Relaxed structures from a DFT study of interstitial Ti in GeO2 (P42/mnm)

They can include metastable forms and reference structures, such as a clean host or a free molecule. Learned potentials proposed many of the starting structures, and made any amorphous part.

A periodic cell (Ge78O156Ti, charge +2), relaxed in r2SCAN with forces of up to 0.11 eV/Å left:
235
Lattice="0 13.235 2.8701 -13.235 0 2.8701 8.8233 4.4117 11.4803" pbc="T T T"
O -5.264 0.858 1.426
O -0.869 0.853 1.445
Ge -2.223 2.236 1.437
O -0.892 5.29 1.444
O -7.375 1.432 2.869
O -3.063 1.362 2.867
O 1.282 1.442 2.887
O -5.722 3.098 2.869
O -1.345 3.071 2.869
Ge -4.395 4.426 2.872
Ge -0.029 4.446 2.892
O -7.455 5.765 2.868
O -3.075 5.761 2.87
O 1.338 5.764 2.875
O -1.368 7.449 2.87
O -5.739 7.471 2.867
Ge -0.052 8.759 2.87
O -3.07 10.165 2.87
O -1.338 11.835 2.872
O 1.007 12.468 4.215
Ge -2.202 2.21 4.31
Ge 2.19 2.229 4.335
Ge -6.56 2.266 4.333
O -12.414 3.631 4.306
O -7.955 3.562 4.309
O -3.542 3.558 4.31
O 0.849 3.577 4.314
O -9.675 5.27 4.309
O -5.257 5.266 4.314
O -0.876 5.275 4.322
Ge -11.031 6.611 4.303
Ge -6.585 6.608 4.307
Ge -2.218 6.601 4.312
Ge 2.208 6.606 4.314
O -7.929 7.945 4.301
O 0.851 7.947 4.316
O -3.535 7.957 4.298
O -9.683 9.575 4.284
O -0.882 9.647 4.312
O -5.239 9.65 4.318
Ge -6.552 10.954 4.275
Ge -2.215 10.998 4.318
O -3.54 12.373 4.31
O -9.849 0.922 4.432
Ge -11.069 2.401 4.38
O -7.498 1.375 5.723
O -1.342 3.061 5.745
O -7.452 5.762 5.744
O 1.346 5.752 5.749
O -10.164 7.455 5.741
O -5.732 7.463 5.746
O -1.358 7.457 5.745
Ge -8.789 8.766 5.74
Ge -4.375 8.783 5.744
O -11.973 10.093 5.739
O -7.489 10.186 5.739
O -10.116 11.511 5.739
O -5.799 11.908 5.737
O -1.294 11.873 5.712
Ge -8.265 13.124 5.739
Ge -4.395 13.248 5.738
Ti -10.565 13.299 5.739
Ge 0.026 13.263 5.746
O -10.178 3.138 5.795
O -5.739 3.073 5.768
O 3.07 3.071 5.753
Ge -8.794 4.444 5.755
Ge -4.39 4.413 5.751
Ge 0 4.41 5.752
O -3.067 5.758 5.75
O 3.07 7.457 5.752
Ge -0.032 8.781 5.75
O -3.062 10.171 5.752
O 1.299 10.156 5.771
Ge -6.623 2.199 7.185
O -7.951 3.56 7.184
O -3.538 3.552 7.186
O 0.863 3.552 7.18
O 5.293 3.559 7.187
O -9.661 5.288 7.19
O -5.257 5.261 7.185
O -0.861 5.263 7.182
O 3.561 5.264 7.185
Ge -6.588 6.604 7.187
Ge -2.199 6.604 7.184
Ge 2.207 6.606 7.18
O -7.93 7.947 7.18
O -3.532 7.957 7.184
O 0.855 7.952 7.18
O -9.685 9.575 7.193
O -5.245 9.652 7.162
O -0.866 9.67 7.176
O 3.551 9.669 7.163
Ge -11.057 10.817 7.208
Ge -6.554 10.958 7.202
Ge -2.185 11.035 7.173
Ge 2.224 11.034 7.179
O -3.541 12.38 7.159
O 0.89 12.4 7.157
O -5.269 14.094 7.179
O -0.868 14.085 7.172
O -7.841 12.362 7.309
O -5.74 3.052 8.617
O -1.335 3.055 8.612
O 3.073 3.062 8.616
Ge -8.811 4.416 8.621
Ge -4.403 4.401 8.618
Ge 0.004 4.404 8.606
Ge 4.419 4.411 8.616
O -7.461 5.757 8.619
O -3.07 5.759 8.611
O 1.343 5.751 8.616
O 5.765 5.761 8.618
O -5.74 7.472 8.619
O -1.34 7.473 8.609
O 3.065 7.468 8.612
Ge -8.799 8.776 8.628
Ge -4.391 8.82 8.614
Ge 0.008 8.827 8.609
Ge 4.401 8.824 8.607
O -7.467 10.144 8.615
O -3.062 10.184 8.604
O 1.352 10.181 8.598
O -10.163 11.837 8.565
O -5.706 11.847 8.62
O -1.335 11.893 8.599
O 3.075 11.893 8.603
Ge -8.846 13.25 8.64
Ge -4.4 13.23 8.61
Ge 0.002 13.24 8.607
Ge 4.41 13.249 8.616
O -3.065 14.584 8.608
O 1.338 14.594 8.62
O 0.859 3.551 10.047
O -0.883 5.259 10.038
Ge -2.216 6.629 10.024
Ge 2.198 6.61 10.039
Ge 6.599 6.643 10.041
O -3.549 7.987 10.044
O 0.869 7.973 10.042
O 5.271 7.979 10.043
O -5.281 9.684 10.032
O -0.84 9.706 10.032
O 3.549 9.688 10.035
Ge -6.623 11.036 10.043
Ge -2.199 11.036 10.038
Ge 2.208 11.038 10.036
O -7.971 12.39 10.045
O -3.536 12.389 10.046
O 0.864 12.381 10.036
O 5.266 12.388 10.042
O -5.279 14.087 10.037
O -0.861 14.09 10.043
O 3.547 14.098 10.045
Ge -2.203 15.434 10.046
O -3.517 3.567 10.067
O -5.273 5.249 10.05
O 3.553 5.261 10.055
Ge -6.603 6.609 10.051
O -7.956 7.951 10.063
O -9.71 14.096 10.053
Ge 2.207 15.446 10.054
Ge -0.021 4.416 11.448
O -1.35 7.543 11.429
Ge -4.383 4.433 11.479
Ge 4.423 4.401 11.477
O -3.127 5.848 11.468
O 1.328 5.782 11.498
O 5.776 5.758 11.482
O -5.747 7.474 11.484
O 3.082 7.487 11.453
O 7.486 7.48 11.478
Ge 4.414 8.846 11.469
Ge -4.438 8.86 11.459
Ge 0.025 8.857 11.467
O -7.492 10.179 11.468
O -3.066 10.178 11.47
O 1.364 10.178 11.475
O 5.746 10.179 11.468
O -5.767 11.893 11.471
O -1.343 11.887 11.477
O 3.073 11.888 11.471
O 7.457 11.873 11.472
Ge -4.412 13.236 11.474
Ge 0.001 13.233 11.472
Ge 4.404 13.24 11.473
O -7.483 14.592 11.484
O -3.067 14.588 11.486
O 1.347 14.582 11.483
O 5.757 14.589 11.469
O -1.024 5.329 12.787
Ge -2.244 6.811 12.845
O -5.277 5.261 12.909
Ge 2.261 6.679 12.887
O -3.587 8.043 12.914
O 0.867 7.973 12.911
O 5.273 7.981 12.904
O -5.302 9.704 12.899
O -0.854 9.682 12.909
O 3.559 9.686 12.91
Ge -6.643 11.044 12.897
Ge -2.208 11.03 12.906
Ge 2.227 11.031 12.908
Ge 6.588 11.029 12.906
O -3.562 12.367 12.908
O 0.871 12.36 12.896
O 5.276 12.38 12.904
O -5.283 14.081 12.91
O -0.855 14.077 12.92
O 3.559 14.083 12.911
O 7.94 14.059 12.909
Ge -6.6 15.449 12.919
Ge -2.186 15.436 12.907
Ge 2.213 15.434 12.91
Ge 6.606 15.412 12.903
O 5.302 16.795 12.914
Ge -4.465 8.889 14.347
Ge 0.026 8.851 14.349
O -3.075 10.177 14.345
O -1.339 11.864 14.342
Ge -4.45 13.195 14.338
Ge 0.026 13.188 14.329
Ge 4.423 13.222 14.339
O 1.367 14.546 14.341
O -3.112 14.562 14.317
O 3.123 16.251 14.334
O -3.109 5.891 14.352
O -1.347 7.51 14.352
O -1.338 16.241 14.393
O -5.699 16.28 14.379
Ge 8.67 17.634 14.352
O 0.984 16.769 15.651
O -3.564 12.36 15.774
Ge -2.235 15.227 15.75
O -3.403 16.877 15.878

A periodic cell (Ge78O156Ti, charge +3, atomic moments summing to 0.9 μB), relaxed in r2SCAN:
235
Lattice="0 13.235 2.8701 -13.235 0 2.8701 8.8233 4.4117 11.4803" pbc="T T T"
O -5.278 0.861 1.431
Ge -2.229 2.245 1.439
O -0.89 5.292 1.445
O -0.873 0.856 1.451
O -7.425 1.445 2.869
O -3.066 1.363 2.867
O 1.326 1.421 2.863
O -5.734 3.089 2.869
O -1.344 3.073 2.867
Ge -4.397 4.428 2.873
Ge -0.029 4.451 2.893
O -7.454 5.771 2.868
O -3.071 5.762 2.87
O 1.341 5.767 2.874
O -5.738 7.475 2.868
O -1.361 7.456 2.87
Ge -0.041 8.77 2.87
O -3.07 10.163 2.872
O -1.352 11.829 2.874
O 1.01 12.477 4.195
O -9.793 0.88 4.347
Ge -2.202 2.214 4.308
Ge 2.196 2.229 4.336
Ge -6.562 2.273 4.339
O -12.411 3.637 4.306
O -7.954 3.566 4.308
O -3.547 3.557 4.308
O 0.855 3.57 4.305
O -9.677 5.265 4.31
O -5.259 5.264 4.315
O -0.871 5.276 4.323
Ge -11.029 6.614 4.303
Ge -6.58 6.611 4.309
Ge -2.212 6.604 4.311
Ge 2.21 6.607 4.314
O -7.927 7.947 4.298
O -3.533 7.956 4.298
O 0.861 7.96 4.312
O -9.671 9.584 4.29
O -5.232 9.652 4.321
O -0.869 9.659 4.309
Ge -6.548 10.941 4.28
Ge -2.222 10.994 4.322
O -3.55 12.372 4.312
Ge -11.065 2.421 4.372
O -7.503 1.369 5.718
O -1.342 3.063 5.742
Ge 0.005 4.408 5.749
O -7.449 5.766 5.744
O -3.062 5.758 5.749
O 1.348 5.753 5.746
O -10.16 7.455 5.741
O -5.731 7.466 5.747
O -1.353 7.461 5.743
O 3.072 7.46 5.75
Ge -8.783 8.757 5.741
Ge -4.369 8.778 5.745
Ge -0.027 8.786 5.749
O -11.938 10.119 5.739
O -7.486 10.18 5.739
O -10.064 11.57 5.739
O -5.824 11.923 5.737
O -1.296 11.879 5.709
Ge -8.243 13.133 5.739
Ti -10.689 13.3 5.74
Ge -4.396 13.253 5.739
Ge 0.025 13.266 5.749
O -10.154 3.114 5.785
O -5.741 3.074 5.772
O 3.075 3.072 5.751
Ge -8.787 4.448 5.758
Ge -4.386 4.416 5.753
O -3.059 10.168 5.755
O 1.304 10.166 5.768
Ge -6.622 2.201 7.189
O -7.949 3.56 7.184
O -3.537 3.552 7.185
O 0.865 3.55 7.178
O 5.294 3.56 7.189
O -9.663 5.283 7.187
O -5.253 5.264 7.185
O -0.857 5.263 7.179
O 3.561 5.266 7.183
Ge -6.583 6.604 7.19
Ge -2.193 6.603 7.183
Ge 2.208 6.608 7.179
O -7.927 7.947 7.183
O -3.528 7.953 7.186
O 0.859 7.957 7.178
O -9.672 9.585 7.188
O -5.235 9.652 7.163
O -0.861 9.675 7.175
O 3.552 9.675 7.16
Ge -11.034 10.819 7.215
Ge -6.549 10.944 7.197
Ge -2.183 11.037 7.175
Ge 2.221 11.034 7.184
O -3.55 12.378 7.158
O 0.89 12.403 7.153
O -5.283 14.095 7.174
O -0.856 14.098 7.168
O -7.895 12.349 7.277
O -5.739 3.058 8.619
O -1.335 3.058 8.611
O 3.072 3.065 8.617
Ge -8.807 4.417 8.621
Ge -4.4 4.403 8.617
Ge 0.005 4.404 8.601
Ge 4.418 4.413 8.616
O -7.456 5.758 8.621
O -3.063 5.756 8.614
O 1.342 5.751 8.615
O 5.766 5.763 8.619
O -5.737 7.475 8.621
O -1.336 7.473 8.61
O 3.065 7.471 8.61
Ge -8.796 8.775 8.629
Ge -4.383 8.815 8.617
Ge 0.009 8.828 8.609
Ge 4.399 8.829 8.607
O -7.47 10.152 8.611
O -3.058 10.181 8.604
O 1.35 10.184 8.601
O -10.168 11.849 8.567
O -5.733 11.864 8.608
O -1.337 11.899 8.598
O 3.074 11.899 8.603
Ge -4.404 13.234 8.608
Ge 0.004 13.244 8.607
Ge 4.411 13.251 8.62
O -3.065 14.584 8.604
O 1.343 14.592 8.616
Ge -8.844 13.245 8.65
O 0.858 3.549 10.046
O -0.88 5.259 10.043
Ge -2.21 6.629 10.024
Ge 2.198 6.611 10.034
Ge 6.592 6.652 10.04
O 0.87 7.972 10.043
O 5.267 7.983 10.044
O -5.276 9.689 10.026
O -0.844 9.702 10.035
O 3.548 9.694 10.035
Ge -6.621 11.035 10.043
Ge -2.2 11.039 10.038
Ge 2.209 11.044 10.036
O -7.972 12.388 10.046
O -3.545 12.386 10.042
O 0.864 12.384 10.036
O 5.266 12.389 10.043
O -9.706 14.097 10.047
O -5.281 14.089 10.034
O -0.86 14.095 10.041
O 3.549 14.101 10.046
Ge -2.203 15.436 10.043
O -3.516 3.57 10.071
O -5.258 5.263 10.054
O 3.551 5.263 10.057
Ge -6.602 6.614 10.053
O -7.953 7.956 10.064
O -3.544 7.98 10.055
Ge 2.21 15.447 10.053
Ge -0.018 4.411 11.438
O -1.328 7.519 11.44
O 3.079 7.489 11.45
Ge -4.384 4.436 11.477
Ge 4.416 4.405 11.479
O -3.082 5.826 11.494
O 1.322 5.776 11.503
O 5.777 5.758 11.485
O -5.746 7.478 11.487
O 7.485 7.479 11.479
Ge -4.44 8.867 11.458
Ge 0.03 8.863 11.465
Ge 4.41 8.854 11.469
O -7.49 10.181 11.468
O -3.066 10.181 11.47
O 1.364 10.183 11.476
O 5.748 10.181 11.47
O -5.768 11.895 11.471
O -1.343 11.89 11.476
O 3.073 11.893 11.472
O 7.46 11.879 11.474
Ge -4.414 13.237 11.473
Ge 0 13.237 11.47
Ge 4.404 13.242 11.474
O -7.481 14.592 11.485
O -3.068 14.587 11.481
O 1.348 14.583 11.482
O 5.76 14.588 11.467
O -5.281 5.265 12.903
O -0.968 5.286 12.874
Ge 2.258 6.686 12.881
Ge -2.241 6.831 12.853
O -3.585 8.049 12.913
O 0.868 7.978 12.912
O 5.264 7.981 12.903
O -5.302 9.708 12.9
O -0.857 9.678 12.909
O 3.555 9.685 12.913
Ge -6.643 11.047 12.899
Ge -2.209 11.035 12.905
Ge 2.228 11.037 12.908
Ge 6.591 11.034 12.908
O -3.56 12.373 12.909
O 0.872 12.365 12.895
O 5.276 12.382 12.904
O -5.28 14.086 12.91
O -0.854 14.081 12.922
O 3.561 14.09 12.915
O 7.951 14.071 12.914
Ge -2.189 15.435 12.9
Ge 2.214 15.432 12.909
Ge 6.599 15.408 12.901
Ge -6.598 15.451 12.919
O 5.293 16.792 12.919
Ge -4.467 8.895 14.347
Ge 0.034 8.863 14.349
O -3.075 10.182 14.346
O -1.337 11.866 14.343
Ge -4.447 13.201 14.338
Ge 0.027 13.188 14.328
Ge 4.426 13.22 14.339
O -3.106 14.571 14.319
O 1.363 14.553 14.345
O 3.096 16.266 14.346
O -3.142 5.91 14.352
O -1.341 7.504 14.352
O -5.698 16.285 14.384
O -1.343 16.253 14.39
Ge 8.617 17.63 14.352
Ge -2.211 15.228 15.743
O 0.931 16.757 15.681
O -3.554 12.374 15.777
O -3.399 16.885 15.899

A periodic cell (Ge32O64Ti, charge +4), relaxed in HSE06 with forces of up to 0.18 eV/Å left:
97
Lattice="0 8.8233 -5.7402 8.8233 0 -5.7402 -8.8233 0 -5.7402" pbc="T T T"
O 0.983 8.092 -15.883
O -1.309 7.446 -14.375
O 1.305 5.802 -14.331
Ge -2.191 6.476 -13.002
O -3.49 7.944 -12.971
O 0.826 3.635 -12.923
O -0.851 5.282 -12.911
Ge 2.215 6.653 -12.907
O 0.854 8.023 -12.919
O 5.26 8.005 -12.928
O 1.28 1.46 -11.481
O -1.348 3.067 -11.48
O 3.028 3.101 -11.481
Ge -0.015 4.443 -11.481
Ge 4.391 4.475 -11.481
O -3.051 5.774 -11.481
O 1.322 5.816 -11.481
O 5.733 5.804 -11.48
O -5.698 7.261 -11.48
O 3.055 7.506 -11.481
O 7.45 7.461 -11.481
O -1.45 7.566 -11.481
Ge -2.907 8.641 -11.481
Ge 8.632 8.813 -11.48
Ge -2.244 2.228 -10.052
O 5.25 3.596 -10.058
O -0.851 5.283 -10.051
Ge 6.586 6.638 -10.053
Ge 2.214 6.653 -10.055
O -0.895 0.853 -10.029
Ge 2.148 2.409 -9.979
O -3.549 3.583 -10.037
O 0.828 3.636 -10.038
O -5.263 5.245 -10.04
O 3.528 5.282 -10.04
Ge -6.633 6.479 -10.01
Ge -2.19 6.477 -9.96
O -3.489 7.945 -9.991
O 0.854 8.023 -10.043
O 5.26 8.005 -10.034
Ge -0.004 0.04 -8.606
Ge 4.382 0.037 -8.598
O -3.094 1.397 -8.574
O 1.298 1.44 -8.601
O 5.73 1.397 -8.647
O -5.759 3.111 -8.632
O -1.341 3.092 -8.64
O 3.064 3.11 -8.59
O 7.481 3.092 -8.582
Ge -4.418 4.425 -8.6
Ge -0.018 4.446 -8.579
Ge 4.405 4.424 -8.621
O -3.084 5.755 -8.575
O 1.304 5.803 -8.63
O 5.739 5.755 -8.646
O -1.308 7.446 -8.587
O -5.76 7.468 -8.641
O 3.063 7.468 -8.58
O -5.386 0.888 -7.202
O 3.53 0.877 -7.181
Ge 2.213 2.25 -7.173
Ge 6.58 2.228 -7.169
Ge -6.675 2.41 -7.242
Ge -2.186 2.352 -7.215
O -3.574 3.596 -7.163
O 0.855 3.598 -7.176
O 5.275 3.584 -7.184
O 3.56 5.245 -7.182
O -5.294 5.284 -7.181
O -0.885 5.283 -7.172
Ge 2.191 6.48 -7.21
Ge -2.238 6.638 -7.168
O -0.928 0.851 -7.139
O 0.984 8.093 -7.077
Ge 4.399 0.025 -5.741
Ti -6.163 0.145 -5.741
Ge 0.129 0.113 -5.741
O 1.357 1.427 -5.74
O 5.748 1.368 -5.741
O -3.088 1.513 -5.741
O -1.341 3.11 -5.741
O 3.069 3.08 -5.741
Ge -0.018 4.434 -5.74
Ge 4.419 4.393 -5.74
O 1.306 5.757 -5.74
O -5.385 0.887 -4.28
O -0.928 0.851 -4.342
O 3.53 0.878 -4.301
Ge 2.213 2.25 -4.309
Ge -2.186 2.352 -4.267
O 0.855 3.597 -4.305
O -0.884 5.283 -4.309
Ge -0.005 0.041 -2.876
Ge 4.382 0.036 -2.884
O 1.298 1.44 -2.88
Ge -0.018 4.445 -2.903
O -0.894 0.854 -1.453

A periodic cell (Ge32O64Ti, charge +3, net moment 1 μB), relaxed in HSE06 with forces of up to 0.28 eV/Å left:
97
Lattice="0 8.8233 -5.7402 8.8233 0 -5.7402 -8.8233 0 -5.7402" pbc="T T T"
O 1.012 8.068 -15.899
O -1.269 7.44 -14.381
O 1.309 5.773 -14.332
O -3.464 7.967 -13.004
O 0.856 3.626 -12.925
O -0.857 5.252 -12.911
Ge -2.128 6.567 -12.936
Ge 2.223 6.629 -12.906
O 0.883 7.998 -12.923
O 5.282 7.978 -12.919
O 1.28 1.494 -11.481
O -1.319 3.034 -11.481
O 3.071 3.08 -11.481
Ge -4.373 4.384 -11.481
Ge -0.007 4.432 -11.481
Ge 4.433 4.442 -11.481
O -3.064 5.802 -11.481
O 1.341 5.79 -11.481
O 5.753 5.782 -11.481
O -5.648 7.168 -11.48
O -1.378 7.511 -11.481
O 3.084 7.463 -11.481
Ge -3.838 8.728 -11.48
Ge 4.415 8.815 -11.481
Ge 8.618 8.8 -11.481
Ge -2.226 2.212 -10.052
O 5.296 3.567 -10.054
O -0.857 5.252 -10.05
Ge 2.223 6.629 -10.055
O -0.879 0.827 -10.031
Ge 2.184 2.401 -9.98
O -3.516 3.569 -10.046
O 0.856 3.626 -10.036
O -5.256 5.191 -10.032
O 3.556 5.253 -10.037
Ge -6.611 6.42 -10.006
Ge -2.128 6.567 -10.025
Ge 6.605 6.602 -10.034
O -3.464 7.967 -9.957
O 0.883 7.998 -10.038
O 5.282 7.978 -10.043
Ge 0.033 0.025 -8.603
Ge 4.39 0.006 -8.569
O -3.089 1.375 -8.597
O 1.327 1.417 -8.617
O 5.734 1.375 -8.624
O -5.727 3.078 -8.642
O -1.327 3.053 -8.636
O 3.096 3.078 -8.58
O 7.496 3.052 -8.585
Ge -4.366 4.407 -8.598
Ge -0.025 4.416 -8.588
Ge 4.458 4.407 -8.623
O -3.048 5.768 -8.618
O 1.309 5.773 -8.629
O 5.776 5.768 -8.603
O -5.748 7.428 -8.641
O -1.269 7.44 -8.58
O 3.076 7.428 -8.58
O 3.536 0.839 -7.168
O -5.373 0.857 -7.213
O -0.864 0.852 -7.182
Ge 2.206 2.213 -7.161
Ge 6.597 2.212 -7.169
Ge -2.156 2.251 -7.21
Ge -6.639 2.401 -7.242
O -3.527 3.567 -7.167
O 0.868 3.575 -7.18
O 5.307 3.569 -7.175
O -0.879 5.245 -7.17
O 3.568 5.191 -7.19
O -5.267 5.253 -7.184
Ge 2.212 6.419 -7.215
Ge -2.218 6.602 -7.187
O 1.012 8.068 -7.062
Ge 0.022 0.026 -5.741
Ti -6.283 0.057 -5.741
O 5.764 1.346 -5.74
O -3.011 1.421 -5.74
O 1.338 1.375 -5.741
O 3.085 3.043 -5.741
O -1.325 3.052 -5.741
Ge -0.02 4.384 -5.741
O 1.312 5.721 -5.741
O -1.353 7.425 -5.741
O 3.536 0.839 -4.313
O -5.372 0.856 -4.269
O -0.864 0.852 -4.299
Ge 2.206 2.213 -4.321
Ge -2.156 2.251 -4.271
O 0.868 3.575 -4.301
O -0.879 5.245 -4.311
Ge 0.033 0.026 -2.879
Ge 4.39 0.006 -2.912
O 1.327 1.417 -2.864
Ge -0.025 4.416 -2.893
O -0.878 0.828 -1.45

A periodic cell (Ge32O64Ti, charge +2), relaxed in HSE06 with forces of up to 0.12 eV/Å left:
97
Lattice="0 8.8233 -5.7402 8.8233 0 -5.7402 -8.8233 0 -5.7402" pbc="T T T"
O 1.009 8.062 -15.876
O -1.248 7.428 -14.394
O 1.307 5.766 -14.327
O -3.402 7.979 -13.046
O 0.85 3.619 -12.921
O -0.86 5.25 -12.912
Ge -2.131 6.58 -12.944
Ge 2.23 6.63 -12.908
O 0.891 7.994 -12.922
O 5.282 7.981 -12.912
O 1.318 1.476 -11.481
O -1.322 3.041 -11.481
O 3.071 3.084 -11.481
Ge -4.377 4.396 -11.48
Ge -0.005 4.434 -11.48
Ge 4.427 4.43 -11.481
O -3.066 5.81 -11.481
O 1.346 5.787 -11.481
O 5.755 5.78 -11.48
O -5.722 7.113 -11.48
O -1.351 7.489 -11.481
O 3.087 7.464 -11.481
Ge -3.84 8.71 -11.481
Ge 4.416 8.821 -11.481
Ge 8.677 8.801 -11.481
Ge -2.22 2.208 -10.054
O 5.291 3.561 -10.051
Ge 2.229 6.63 -10.054
O -0.868 0.831 -10.039
Ge 2.179 2.378 -9.973
O -3.518 3.57 -10.05
O 0.85 3.619 -10.04
O -5.262 5.196 -10.031
O -0.86 5.25 -10.049
O 3.56 5.257 -10.039
Ge -6.64 6.422 -10.013
Ge -2.131 6.58 -10.017
Ge 6.61 6.608 -10.037
O 0.891 7.994 -10.039
O 5.282 7.981 -10.049
O -3.402 7.979 -9.915
O -5.75 3.103 -8.651
Ge 0.038 0.023 -8.607
Ge 4.39 0.011 -8.575
O -3.084 1.382 -8.605
O 1.288 1.438 -8.591
O 5.74 1.382 -8.616
O -1.33 3.051 -8.634
O 3.072 3.103 -8.57
O 7.493 3.05 -8.587
Ge -4.371 4.407 -8.601
Ge -0.028 4.41 -8.59
Ge 4.452 4.407 -8.62
O -3.046 5.762 -8.612
O 1.307 5.766 -8.634
O 5.778 5.761 -8.609
O -5.744 7.42 -8.642
O -1.248 7.429 -8.568
O 3.08 7.42 -8.58
O -5.438 0.903 -7.316
O -0.862 0.841 -7.183
O 3.535 0.843 -7.162
Ge -2.155 2.24 -7.205
Ge 2.198 2.216 -7.16
Ge 6.603 2.208 -7.167
Ge -6.644 2.379 -7.248
O -3.533 3.561 -7.17
O 0.858 3.576 -7.18
O 5.305 3.57 -7.171
O -0.889 5.241 -7.176
O 3.562 5.196 -7.19
O -5.263 5.257 -7.182
Ge 2.184 6.422 -7.208
Ge -2.214 6.608 -7.184
O 1.009 8.063 -7.085
Ge 0.019 0.017 -5.741
Ti -6.141 0.07 -5.741
O -2.962 1.418 -5.741
O 1.334 1.373 -5.74
O 5.763 1.351 -5.74
O 3.077 3.049 -5.741
O -1.321 3.06 -5.741
Ge -0.032 4.383 -5.741
O 1.269 5.702 -5.74
O -1.341 7.433 -5.741
O -0.862 0.841 -4.298
O 3.535 0.842 -4.319
Ge -2.155 2.24 -4.276
Ge 2.198 2.216 -4.322
O 0.858 3.576 -4.301
O -0.889 5.241 -4.305
O -5.437 0.903 -4.166
Ge 0.038 0.023 -2.874
Ge 4.39 0.011 -2.907
O 1.288 1.438 -2.89
Ge -0.029 4.41 -2.891
O -0.868 0.831 -1.442

A periodic cell (Ge32O64Ti, charge +1, net moment 1 μB), relaxed in HSE06 with forces of up to 0.15 eV/Å left:
97
Lattice="0 8.8233 -5.7402 8.8233 0 -5.7402 -8.8233 0 -5.7402" pbc="T T T"
O 0.991 8.061 -15.873
O -1.237 7.42 -14.399
O 1.31 5.767 -14.331
O -3.368 7.983 -13.066
O 0.858 3.627 -12.927
O -0.858 5.25 -12.912
Ge -2.132 6.584 -12.95
Ge 2.235 6.63 -12.914
O 0.895 7.99 -12.922
O 5.279 7.985 -12.915
O 1.276 1.512 -11.481
O -1.316 3.042 -11.481
O 3.07 3.08 -11.481
Ge -4.376 4.401 -11.481
Ge 0.004 4.432 -11.481
O -3.067 5.816 -11.481
O 1.351 5.787 -11.481
O 5.751 5.779 -11.481
O -5.752 7.067 -11.48
O -1.339 7.48 -11.481
O 3.089 7.46 -11.481
Ge -3.87 8.696 -11.48
Ge 8.678 8.819 -11.481
Ge -2.216 2.21 -10.053
O -3.513 3.568 -10.052
O 5.288 3.554 -10.053
O -0.877 0.834 -10.035
Ge 2.183 2.358 -9.972
O 0.858 3.627 -10.034
O -5.253 5.187 -10.025
O -0.858 5.25 -10.05
O 3.562 5.257 -10.04
Ge -6.637 6.423 -10.025
Ge -2.132 6.584 -10.012
Ge 2.235 6.63 -10.047
Ge 6.607 6.612 -10.04
O 0.895 7.99 -10.039
O 5.279 7.985 -10.046
O 3.402 0.942 -9.867
O -3.369 7.983 -9.895
O -5.767 3.12 -8.66
Ge 0.042 0.014 -8.614
Ge 4.382 0.026 -8.588
O -3.075 1.386 -8.61
O 1.276 1.437 -8.585
O 5.749 1.386 -8.611
O -1.326 3.052 -8.632
O 3.055 3.12 -8.562
Ge -4.373 4.4 -8.601
Ge -0.025 4.412 -8.587
Ge 4.451 4.4 -8.62
O -3.044 5.755 -8.608
O 1.311 5.767 -8.629
O 5.779 5.755 -8.614
O -5.742 7.421 -8.648
O -1.236 7.42 -8.562
O 3.081 7.421 -8.573
O -5.422 0.943 -7.354
O -0.858 0.831 -7.186
O 3.535 0.847 -7.153
Ge -2.153 2.231 -7.203
Ge 2.198 2.217 -7.159
Ge 6.607 2.21 -7.169
Ge -6.64 2.359 -7.25
O -3.535 3.554 -7.168
O 0.853 3.57 -7.178
O 5.31 3.568 -7.169
O -0.898 5.238 -7.177
O 3.571 5.188 -7.196
O -5.262 5.257 -7.182
Ge 2.187 6.423 -7.195
Ge -2.216 6.612 -7.182
O 0.991 8.062 -7.088
Ge 0.02 0.01 -5.74
Ge 4.417 0 -5.741
Ti -6.159 0.081 -5.741
O -2.934 1.405 -5.741
O 1.331 1.373 -5.741
O 5.767 1.353 -5.74
O -1.319 3.06 -5.741
O 3.075 3.054 -5.741
Ge -4.402 4.421 -5.74
Ge -0.039 4.382 -5.741
O 1.242 5.689 -5.741
O -1.346 7.441 -5.741
O -0.858 0.831 -4.295
O 3.535 0.847 -4.328
Ge -2.154 2.231 -4.278
Ge 2.198 2.217 -4.322
O 0.853 3.57 -4.303
O -0.898 5.238 -4.304
Ge 0.042 0.014 -2.868
Ge 4.382 0.026 -2.893
O 1.276 1.437 -2.896
Ge -0.025 4.412 -2.894
O -1.326 3.052 -2.849
O -0.877 0.834 -1.446
